First-principles data

[GGA-PBE] alpha-BiFeO3: lowest q = 0 optical phonon frequency ν_opt (minus sign if imaginary) = 80.55 cm⁻¹
[MACE-MPA-0 (machine-learned potential)] HfNb2N3 [P-3m1]: volume = 11 Å³ per atom
[PBE+D3] InGaSb2 [Cm], ordered P1 structure (remark: doubtful: it includes the strain energy of another functional's geometry): ΔEf = -0.1 eV atom⁻¹
[GGA-PBEsol] HgTe [P3221], +1% biaxial strain in the (0001) plane: harmonic average of the effective mass of holes over crystal directions = 1.455 m_e, energy difference ΔE with respect to the unstrained lattice = 0.708 meV atom⁻¹, average in-plane stress (tensile positive) = 0.473 GPa [measured: unstrained HgTe (F-43m): hole mass 0.4 m_e (weighted average)]
[PET-OMat-S+D3(BJ) (machine-learned potential)] In4GaP5 [Cm]: lowest q = 0 optical phonon frequency ν_opt (minus sign if imaginary) = 56.93 cm⁻¹
[GGA-PBE] LaZnTl [P63/mmc]: calculated bandgap = 0.0 eV
[GGA-PBE] La3Ti2RuO9 [P4/mmm], at 16 GPa: N(E) within ~0.4 eV of EF = 0.326 states/eV per atom
[DFT-LDA] Hf5N5O2 [C2/m], under uniaxial strain of -1% in the [010] direction: N(E) within ~0.4 eV of EF = 0.120 states/eV per atom
[r2SCAN+rVV10] Mo4SSe4Te3 [P3m1], ε_biax = +2% in the (0001) plane: energy difference ΔE with respect to the unstrained lattice = 10.34 meV atom⁻¹, average in-plane stress (tensile positive) = 3.644 GPa
[GGA-PBEsol] Sb2S3 [Immm]: calculated density = 5.133 g/cc, mean distance to the closest neighbouring atom = 2.710 Å, lattice parameter a = 3.687 Å, b-axis length = 5.484 Å, length of lattice vector c = 21.74 Å, mean S-site bond distance (CN = 6) = 2.831 Å [measured: Sb2S3 (orthorhombic, Pnma): density 4.562 g/cm³ (298 K)]
[GGA-PBE] CuGaBTe4 [I-4]: calculated bandgap = 0.0 eV
[r2SCAN+rVV10] SbBAs2 [P-3m1]: N(E) within ~0.2 eV of EF = 0.340 states/eV per atom
[GGA-PBE] tetragonal WO3 [P4/ncc]: lattice parameter a = 5.341 Å, length of lattice vector c = 7.969 Å, calculated density = 6.775 g/cc, mean distance to the closest neighbouring atom = 1.842 Å, shortest O–neighbor distance in the first coordination shell = 1.769 Å, maximum distance from O to its first-shell neighbors = 1.915 Å [measured: a = 5.288, c = 7.863 Å (diffraction); WO3 (P21/c): density 7.16 g/cm³ (specific gravity)]
[GGA-PBEsol] PbCl2, 2D slab: ionization energy = 7.2 eV
[SevenNet-l3i5 (machine-learned potential)] SnHf3O8 [C2/m]: volume = 13 Å³ per atom
[GGA-PBE] Na4GeO4 [P-1] (remark: doubtful): harmonic average of the effective mass of holes over crystal directions = 6.155 m_e
[SCAN] Hf2Nb2CN3 [Pm], ε_biax = +0.75% in the (001) plane: N(E) within ~0.2 eV of EF = 0.252 states/eV per atom
[MACE-MPA-0 (machine-learned potential)] SnGeSi2S8 [Pmmm]: lowest q = 0 optical phonon frequency ν_opt (minus sign if imaginary) = -208.0 cm⁻¹
[GGA-PBEsol] Zn2TeS [P-4m2] (remark: without LO-TO splitting): maximum zone-center phonon frequency (no LO-TO splitting) = 266 cm⁻¹
[PET-OMat-S (machine-learned potential)] CoPtPdNi [Pmmm]: bulk modulus B0 = 176 GPa
[HSE06@PBE] chalcopyrite MgSiN2 [I-42d], -0.5% uniaxial strain along [001]: calculated direct gap Eg,dir = 4.978 eV [measured: MgSiN2 (Pna21): smallest direct gap 6.35 eV (film, optical transmittance)]
[GGA-PBEsol] HfTi3O8 [C222], ε_biax = -3% in the (001) plane: me* = 0.61 m_e
[GGA-PBEsol] Fe13Pt3 [P4/mmm], in the Fe13Co3 lattice: mean distance to the closest neighbouring atom = 2.392 Å, mean Pt-site bond distance (CN = 8) = 2.446 Å
[PET-MAD-S 1.6 (machine-learned potential)] Pt2Pd2GeSi [Cm] (remark: doubtful): lowest q = 0 optical phonon frequency ν_opt (minus sign if imaginary) = 46.55 cm⁻¹
[PBE+U] Rb2Ni3HfF12 [R-3m]: magnetic moment per atom = 0.1 μB/atom
[GGA-PBEsol] AuLi2AsTe4 [P-42m]: N(E) within ~0.2 eV of EF = 0.381 states/eV per atom
[SevenNet-0 (machine-learned potential)] BaCdFeH6 [F-43m] (remark: without LO-TO splitting): maximum zone-center phonon frequency (no LO-TO splitting) = 1606 cm⁻¹
[GGA-PBEsol] InCoAu2Sn2 [Immm]: ΔEf = 0.0 eV atom⁻¹
[MACE-MPA-0 (machine-learned potential)] Co2AgAu [P-6m2], +0.75% uniaxial strain along [1-100]: energy difference ΔE with respect to the unstrained lattice = 0.348 meV atom⁻¹, axial stress under uniaxial loading (tensile positive) = 1.000 GPa
[r²SCAN] fcc Co: bulk modulus B0 = 216 GPa [measured: bulk modulus 182 GPa (300 K)]
[GGA-PBE] NiCu3Al3 [Cm]: volume = 13 Å³ per atom
[GGA-PBEsol] RuMoCN [P-6m2], at a pressure of 6 GPa: volume = 10 Å³ per atom